Calculated properties

As measured, unstrained SiS2 (Ibam) has a volume of 24.96 Å³/atom (diffraction). Within DFT-LDA, orthorhombic SiS2 in Ibam (+2.4% biaxial strain in the (100) plane) is found to have an average volume per atom of 23 Å³ per atom.
When Sc2Si2O7 (C2/m) is measured, the volume is 11.47 Å³/atom (diffraction). thortveitite-type Sc2Si2O7 was studied in DFT-LDA, where its average volume per atom equals 11 Å³ per atom.
Within PBE+D4, Ga2AlPAs2 in I-4m2, #119 is found to have an electron effective mass m* of 0.08 m_e.
Within vdW-DF-cx, HfV2NbN4 in P-6m2 is found to have a near-Fermi-level density of states (DOS, window half-width ≈ 0.2 eV) of 0.264 states/eV per atom.
Within DFT-LDA, CuY in Pm-3m is found to have an average volume per atom of 19 Å³ per atom.
PbSb2O6-type SrSb2O6 in P-31m was studied in HSE06@PBE, where its calculated smallest direct gap equals 4.922 eV.
When HgS (red, P3121) is measured, the band gap is 2.07 eV. Within hybrid DFT (HSE06), HgS in P6_3mc, #186 is found to have a calculated smallest direct gap of 0.480 eV.
Experiment gives BaS (Fm-3m) a smallest direct gap of 3.94 eV (NaCl structure, 2 K, at X). rock salt BaS was studied in GW (G0W0@LDA), where its calculated smallest direct gap equals 3.725 eV.
Within PET-OMAD-S (machine-learned potential), GaAlSb2 in P-4m2, #115 (biaxially strained by +2.4% in the (001) plane) is found to have an elastic strain energy of 7.283 meV atom⁻¹ and a mean in-plane stress σ_∥ (positive = tensile) of 1.687 GPa.
antifluorite Mg2Si (+1.6% [111] uniaxial strain, lateral dimensions fixed) was studied in DFT (PBEsol), where its average nearest-neighbor distance ⟨d_NN⟩ equals 2.744 angstrom, its minimum first-shell coordination distance d_min of Mg equals 2.744 angstrom and its longest Mg bond length in the first coordination shell equals 2.778 angstrom.
TiSi2C3 in I-4m2 (+2% biaxial strain in the (001) plane) was studied in DFT (PBEsol), where its compression modulus equals 183 GPa.
Experimentally, In0.5Ga0.5N (alloy, wurtzite, P63mc) has a band gap of 1.75 eV (film, 295 K, optical absorption). GaInN2 in I-42d (on the lattice of ScInN2) was studied in PBE0, where its calculated smallest direct gap equals 1.591 eV.
In experiments on Ge (diamond, Fd-3m) at ambient pressure, the highest zone-centre phonon is 300.7 cm⁻¹ (single crystal, 298 K, Raman scattering). diamond-cubic Ge in Fd-3m, #227 (at p = 6 GPa) was studied in DFT (PBEsol) (remark: without LO-TO splitting), where its ω_max(Γ) equals 312 cm⁻¹.
LiAl3 in Pm-3m, #221 (using the RhAl3 cell parameters) was studied in WC, where its near-Fermi-level density of states (DOS, window half-width ≈ 0.2 eV) equals 0.296 states/eV per atom and its average electron speed at the Fermi level equals 11.84 10⁵ m/s.
Within vdW-DF-C09, HgZn2Te3 in I-4m2, #119 is found to have an average volume per atom of 31 Å³ per atom.
YPd2Si2 in I4/mmm, #139 was studied in LAK, where its average volume per atom equals 17 Å³ per atom.